{"formula": "GaZn3Zr2", "sg": "Fmmm", "case": "(1 1 0) surface", "xc": "r2SCAN", "specific surface energy [J/m2]": 1.68}
{"formula": "ZrCu2Zn", "sg": "Fm-3m", "case": "(110) surface", "xc": "r2SCAN", "DFT-r2SCAN adsorption energy of atomic hydrogen [eV]": -0.947}
{"formula": "MgLaCaSbO6", "sg": "Pc", "xc": "a hybrid's calculation of manganese's light (HSE06 ΔSCF on r2SCAN+U's structure, scaled to measurement)", "emission energy E_em of Mn²⁺ [eV]": 1.857}
{"formula": "MgCdSn2As4", "sg": "I-4", "case": "(100) surface", "xc": "r2SCAN", "remark": "on (100), C next to Mg, H to As and Mg", "E_a(CH4* dissociation, r2SCAN) [eV]": 1.78, "r2SCAN activation energy for CH4 dissociation from the gas phase [eV]": 1.652, "r2SCAN TS energy for CH4 dissociation relative to the gas-phase molecule and clean surface [eV]": 1.65}
{"formula": "SnCu2SeS2", "sg": "Cc", "xc": "HSE06", "computed band-gap energy [eV]": 0.56}
{"formula": "Ta6BaK4Si4O26", "sg": "Amm2", "case": "Al substituting for Si", "xc": "the study of a defect (r2SCAN, against HSE06's band edges, with one trapped carrier's self-interaction removed)", "formation energy of the defect with the Fermi level at mid-gap, under growth conditions that favour it [eV]": 0.32}
{"formula": "Mo3Ir", "sg": "Pm-3n", "xc": "r2SCAN", "minimum site-exchange energy of two unlike atoms [eV]": 0.47}
{"formula": "Nb2Hf2C3", "sg": "R-3m", "xc": "PBEsol", "volume per atom [Å³ per atom]": 12.9}
{"formula": "ZnCu6Ge", "sg": "P-6m2", "xc": "r2SCAN", "shear modulus G [GPa]": 48, "Young's modulus E [GPa]": 129}
{"formula": "V2Sc2C3", "sg": "C2/m", "xc": "r2SCAN+rVV10", "computed band-gap energy [eV]": 0.00}
{"formula": "In3CoBi12O28", "sg": "C2", "xc": "r2SCAN", "shear modulus G [GPa]": 51, "Young's modulus E [GPa]": 132}
{"formula": "Li2TaNbO6", "sg": "R3", "case": "interstitial N", "xc": "the study of a defect in HSE06 (with r2SCAN's lattice and size correction)", "HSE06 donor charge transition level below the conduction band minimum [eV]": 2.66, "HSE06 acceptor ionisation energy of the defect, measured from the top of the valence band [eV]": 3.42, "HSE06-calculated depth ΔE of the deepest defect level from the closer of E_c and E_v [eV]": 2.49}
{"formula": "Sn11PtBa4O16", "sg": "Pm", "case": "(1 0 1) surface", "xc": "r2SCAN", "specific surface energy [J/m2]": 0.40}
{"formula": "Ga4Fe3V9", "sg": "Pm", "case": "(2 1 -2) surface", "xc": "r2SCAN", "specific surface energy [J/m2]": 2.24}
{"formula": "Nb2C", "sg": "Pnma", "case": "temperature: 1600", "xc": "PET-MAD, by classical dynamics", "mean α_L (300–1600 K) from uMLIP molecular dynamics [ppm/°C]": 5.7}
{"formula": "AgAl5", "sg": "P-3m1", "xc": "r2SCAN", "mass density [g/cm³]": 4.16, "energy relative to the most stable decomposition products [meV atom⁻¹]": 15, "E_coh per atom [eV per atom]": 3.47, "electronic DOS g(E_F) [per eV per atom]": 0.36}